Compound	Symmetry	System	Theory	Result	measured
rhombohedral YZrN2 (10-14)	No. 166	-	DFT (r2SCAN)	γ_surf 1.35 J/m²	-
monoclinic TiNb5C6	No. 12	neutral carbon vacancy (V_C), C-rich conditions	DFT (r2SCAN)	formation enthalpy 0.17 eV	-
orthorhombic Ca2InN	No. 63	-	r2SCAN+rVV10	net spin moment 0.00 μB/atom	-
orthorhombic ordered TlTe0.5S1.5	No. 62	-	DFT (r2SCAN)	calculated density 6.09 g cm⁻³; energy relative to competing phases -35 meV/atom; cohesive energy per atom 2.82 eV/atom	-
monoclinic Ba17PbCr12S36	No. 5	-	hybrid DFT (HSE06)	calculated density 4.60 g cm⁻³; energy relative to competing phases 48 meV/atom	-
orthorhombic CoPd2	No. 71	-	DFT (r2SCAN)	anisotropy field μ0H_a (r2SCAN) 5.3 T; κ (magnetic hardness, r2SCAN) 1.86; magnetic energy product limit calculated with r²SCAN 116 kJ/m³; μ_0M (r2SCAN) 0.76 T	-
tetragonal Ag16Mg8Ge7SiO32	No. 82	-	hybrid DFT (HSE06)	theoretical bandgap 1.99 eV	-
orthorhombic CaPb3Se4	No. 65	-	DFT (r2SCAN)	cell volume per atom 28.8 Å³/atom	-
Ca2LaAgF8	I4/mmm	-	hybrid DFT (HSE06)	theoretical bandgap 5.56 eV	-
cubic ordered Cd0.75Zn0.25Se	No. 215	-	r2SCAN+rVV10	rigidity modulus 17 GPa; E-modulus 47 GPa	-
rhombohedral RbScO2	No. 166	start: HSE06	GW (G0W0 from HSE06)	theoretical bandgap 6.23 eV	-
orthorhombic SrSn2O3	No. 54	-	optB86b-vdW	net spin moment 0.00 μB/atom	-
orthorhombic indium oxyhydroxide	No. 31	-	HSE06+D3	cell volume per atom 9.8 Å³/atom	volume 9.80 Å³/atom (diffraction)
spinel cadmium indate	No. 227	-	hybrid DFT (HSE06)	theoretical direct gap Eg^dir 2.61 eV; theoretical Eg^SOC 2.53 eV	-
moissanite-6H (silicon carbide)	-	chromium-on-silicon substitution (Cr_Si)	r2SCAN, against HSE06's band edges	depth of the donor charge transition level from the CBM 2.39 eV; acceptor level above the VBM 2.65 eV; trap depth of the deepest defect level, relative to the nearest band edge 0.53 eV	-
tetragonal PtSnO4	No. 109	neutral oxygen vacancy (V_O), O-rich conditions	hybrid DFT (HSE06)	formation enthalpy 3.22 eV	-
monoclinic Mg7Zn16GeS24	No. 6	-	r2SCANh	theoretical bandgap 2.59 eV	-
monoclinic Na4HgSe3	No. 9	-	r2SCAN+rVV10	formation enthalpy -0.97 eV/atom	-
beta-Ge3N4	P63/m	bands: hse06, direction: fastest, kelvin: 300, field: 100, length: 50	ensemble Monte Carlo (on r2SCAN's valleys corrected by HSE06)	average electron velocity over the first 50 nm at 100 kV/cm 1.69 10⁷ cm/s; electron drift mobility in the field direction from Monte Carlo simulation 530 cm2/V·s	-
RhGe7Te16	C2	-	r2SCAN+rVV10	compression modulus 22 GPa	-
trigonal Ti3ReRh2	No. 164	-	DFT (r2SCAN)	rigidity modulus 83 GPa; E-modulus 221 GPa	-
orthorhombic Sr2PtAs2	No. 36	-	DFT (r2SCAN)	rigidity modulus 27 GPa; E-modulus 71 GPa	-
La2SiP	Cmcm	-	hybrid DFT (HSE06)	calculated density 5.17 g cm⁻³; energy relative to competing phases 4 meV/atom	-
rhombohedral Li3Ga2	No. 166	-	r2SCAN+rVV10	cell volume per atom 14.7 Å³/atom	volume 15.30 Å³/atom (diffraction)